Computed values

Formula & Space group & Case & Theory & Result & measured \\
\hline
Ga$_4$PAs$_3$ & P3m1, No. 156 & fixed In$_4$PAs$_3$ cell & DFT (PBE) & mean NN distance 2.632 Å; ⟨d⟩ from the Ga site to its 4 NNs 2.656 Å & - \\
niobium nitride & Fm$\bar{3}$m, No. 225 & at 1.5 GPa & DFT (PBE) & DOS near E$_F$ (about ±0.2 eV) 0.494 states/eV per atom; mean Fermi speed 8.226 10⁵ m/s & - \\
ScGaCu$_2$O$_4$ & P$\bar{3}$m1, No. 164 & - & HSE06+D3(BJ)-ATM & calculated band gap 2.5 eV & - \\
MgZnO2 & Pmc21 & +3% uniaxial strain along [100], other dimensions held & HSE06 hybrid DFT & calculated lowest direct bandgap 3.708 eV & MgZnO2 (alloy, P63mc): band gap = 4.5 eV (film) \\
V$_4$CN$_3$ & Pm$\bar{3}$m, No. 221 & - & DFT (PBE) & DOS near E$_F$ (about ±0.2 eV) 0.748 states/eV per atom & - \\
gamma-copper(I) bromide & - & - & DFT-LDA & Voigt–Reuss–Hill shear modulus 10.19 GPa; E$_{VRH}$ 29.17 GPa; single-crystal elastic constant C11 76.60 GPa; single-crystal elastic constant C12 66.78 GPa; single-crystal elastic constant C44 16.55 GPa & C11 = 43.5 GPa, C12 = 34.9 GPa, C44 = 14.7 GPa \\
C40 VGe2 & P6422 & - & DFT (PBE) & volume 15 Å^3/atom & - \\
černýite (copper cadmium tin sulfide) & - & - & DFT (PBEsol) & D$_{calc}$ 4.867 g cm⁻³; mean NN distance 2.334 Å; a 5.537 Å; c 10.83 Å; ⟨d⟩ from the Cd site to its 4 NNs 2.527 Å & density = 4.75 g/cm³ (tetragonal), a = 5.581 Å (tetragonal) \\
cubic perovskite cesium tin bromide & - & -1% strain applied along the [110] axis & GLLB-SC & calculated lowest direct bandgap 1.383 eV & - \\
BiInAu$_2$Co & P3m1, No. 156 & fixed CoAu$_2$InSb cell & WC & DOS near E$_F$ (about ±0.2 eV) 1.022 states/eV per atom; spin polarization near the Fermi level -60.29 %; largest on-site spin moment 1.681 Bohr magnetons & - \\
Al$_4$Cu & Ccce, No. 68 & - & DFT-LDA & volume 16 Å^3/atom & - \\
nickel(II) oxide & P4$_2$/mmc, No. 131 & -2% strain applied along the [100] axis & SevenNet-l3i5 (machine-learned potential) & volume 11 Å^3/atom & unstrained NiO (Fm-3m): volume = 9.12 Å³/atom (diffraction) \\